ScTi2N2 (space group P-3m1)
functional: r²SCAN
volume per atom: 12.1 Å^3/atom

CaGeN2 (space group Pbca)
functional: HSE
volume per atom: 13.3 Å^3/atom

Tl3SbO4 (space group P63)
functional: r2SCAN+rVV10
volume per atom: 21.3 Å^3/atom

PtVO4 (space group Cmmm)
functional: HSE
volume per atom: 10.2 Å^3/atom

Ag8Hg3PdSn4Se16 (space group Cm)
functional: r2SCAN+rVV10
volume per atom: 27.2 Å^3/atom

Sc3AsTe3 (space group I4132)
functional: r2SCAN+rVV10
volume per atom: 26.4 Å^3/atom

CaThN2 (space group R-3m)
functional: r²SCAN
volume per atom: 16.8 Å^3/atom

Mn15Ni16Ru (space group Fm-3m)
functional: r²SCAN
volume per atom: 12.4 Å^3/atom

BaSrLa4O8 (space group Pmc21)
functional: HSE
volume per atom: 17.4 Å^3/atom

PbIn2O5 (space group Cmcm)
functional: r²SCAN
volume per atom: 14.9 Å^3/atom

Ba6Mg23 (space group Fm-3m)
functional: r²SCAN
volume per atom: 30.2 Å^3/atom

wurtzite-derived Zn3MoN4
functional: r²SCAN
volume per atom: 12.1 Å^3/atom
observed: volume = 12.33 Å³/atom (295 K, diffraction)